Calculated properties

* W₃Ag in Pm3̄m: r2SCAN meta-GGA phonon-limited resistivity at 300 K 12.7 μΩ cm
* rock-salt SrS in Fm-3m, +1.2% uniaxial strain along [111]: GW (G0W0 from PBE) theoretical band gap 3.88 eV; vs lab value: unstrained SrS (Fm-3m): band gap = 4.1 eV (298 K)
* MgGeN₂ in R3̄m, biaxial ε_∥ = +3%, (0001) plane: DFT (PBEsol) longitudinal speed of sound in a polycrystal 7.800 km/s, transverse speed of sound in a polycrystal 4.819 km/s, elastic Debye temperature 735.2 K
* NiSi₂ in Fm3̄m: r2SCAN meta-GGA volume 13.0 Å³/atom; vs lab value: volume = 13.17 Å³/atom (diffraction)
* wurtzite SiGe in P63mc, -0.8% biaxial strain in the (0001) plane: GFN1-xTB (tight binding) mean electron effective mass 0.25 m_e
* rock-salt CaSe in Fm-3m: DFT-LDA volume 24.3 Å³/atom
* rhombohedral KNbO₃ in R3m: DFT (PBEsol) lattice constant a 5.656 Å, lattice constant c 6.945 Å, density 4.659 g/cm³, mean distance to the nearest neighbour 2.073 Å, shortest distance from Nb to its first shell of neighbours 1.902 Å, longest distance from Nb to its first shell of neighbours 2.110 Å; vs lab value: KNbO3 (distorted perovskite, Amm2): density = 4.62 g/cm³
* cadmium thiogallate (CdGa₂S₄), external pressure of 6 GPa: PET-OMAD-S (machine-learned potential) volume 19.7 Å³/atom; vs lab value: CdGa2S4 (I-4) at ambient pressure: volume = 22.37 Å³/atom (diffraction)
* GaAlP₂ in P3m1, uniaxially strained by +2% along [0001], zero transverse strain: DFT (PBE) energy relative to the unstrained cell 4.386 meV/atom, uniaxial stress, positive in tension 3.293 GPa
* TiRhNiAl in P4mm: DFT (PBEsol) formation energy -0.73 eV/atom
* KH in Fm3̄m: HSE06@PBE theoretical band gap 4.49 eV
* rock-salt MgS in Fm3̄m: DFT (PBEsol) Poisson's ratio (Hill average) 0.217, longitudinal speed of sound in a polycrystal 7.524 km/s, transverse speed of sound in a polycrystal 4.524 km/s, elastic Debye temperature 575.4 K